{"compound": "LiCdBO3", "space_group": "P-1, #2", "method": "HSE06", "theoretical Eg [eV]": 4.26}
{"compound": "ZnBe3Se4", "space_group": "I-42m, #121", "method": "r2SCAN", "theoretical Eg [eV]": 3.15}
{"compound": "Zn3Te2S", "space_group": "Cc", "method": "HSE06", "theoretical Eg [eV]": 2.34}
{"compound": "B20 RuGe", "method": "HSE06", "theoretical Eg [eV]": 0.61, "lab value": "band gap 0.15 eV (B20 cubic, ceramic, electrical resistivity)"}
{"compound": "FeVO4", "space_group": "Cmcm", "method": "r2SCAN", "theoretical Eg [eV]": 1.71, "lab value": "FeVO4 (P-1): optical gap 2.1 eV"}
{"compound": "Ho6Mn23", "space_group": "Fm-3m, #225", "method": "r2SCAN", "remark": "4f levels left out", "theoretical Eg [eV]": 0.00}
{"compound": "MnPt4Cu3", "space_group": "R-3m, #166", "method": "r2SCAN", "theoretical Eg [eV]": 0.00}
{"compound": "GaSI", "space_group": "Pca2_1, #29", "method": "HSE06", "theoretical Eg [eV]": 3.04}
{"compound": "Tl2ZrSe3", "space_group": "P2_1/m, #11", "method": "HSEsol", "theoretical Eg [eV]": 0.78}
{"compound": "BaY2Si2O7F2", "space_group": "P-1", "method": "HSE06", "theoretical Eg [eV]": 6.93}
{"compound": "Hg2CdZnS4", "space_group": "I-42m", "method": "HSE06", "theoretical Eg [eV]": 1.40}
{"compound": "CsRu2As2", "space_group": "I4/mmm", "method": "r2SCAN", "theoretical Eg [eV]": 0.00}
{"compound": "WN2", "space_group": "P6_422, #181", "method": "r2SCAN", "theoretical Eg [eV]": 1.13}
{"compound": "LaPt2Si", "space_group": "Cmcm", "method": "r2SCAN", "theoretical Eg [eV]": 0.00}
{"compound": "ScAuGe", "space_group": "P6_3mc, #186", "method": "r2SCAN", "theoretical Eg [eV]": 0.00}
{"compound": "EuGe3", "space_group": "P63/mmc", "method": "r2SCAN", "theoretical Eg [eV]": 0.00}